HSE run on 4H-SiC [P63mc] finished: calculated band-gap energy = 3.18 eV [lab value: band gap = 3.29 eV (4H)]
GGA-PBE run on (11-20)-oriented ordered Ga0.5Al0.5As0.5Sb0.5 surface [P3m1], 4.2 Å film finished: average nearest-neighbour interatomic distance = 2.506 Å, distance between the top and bottom atomic planes of the slab = 2.908 Å, shortest interatomic distance = 2.424 Å
GGA-PBEsol run on MgAs2O6 [P42/mnm], (100) surface, 6.7 Å film finished: surface energy = 0.64 J m-2
PET-MAD-S 1.6 (machine-learned potential) run on ZrTi5N6 [C2/m] finished: compression modulus = 242 GPa
r²SCAN run on Ir4Cd [R-3m], (10-11) surface, 7.1 Å film finished: near-Fermi-level density of states (DOS, window half-width ≈ 0.2 eV) = 1.194 states/eV per atom
GGA-PBE run on Mg3P2 [P-3m1] (remark: doubtful: it includes the strain energy of another functional's geometry) finished: formation energy = -0.66 eV per atom [lab value: Mg3P2 (Ia-3): formation enthalpy = -464.6 kJ/mol (298 K, relative to white phosphorus)]
BLYP run on (10-10)-oriented wurtzite AlN surface, 8.1 Å film finished: electron affinity (EA) = 2.53 eV [lab value: AlN (wurtzite, P63mc): electron affinity = 1.9 eV (298 K)]
GGA-PBE run on NbMoCo2Si2 [Pmn2_1] finished: a = 3.612 Å, b = 6.163 Å, cell length c = 7.005 Å, mass per unit volume = 7.728 g cm⁻³, average nearest-neighbour interatomic distance = 2.378 Å, mean Nb–neighbor distance (11 nearest neighbors) = 2.726 Å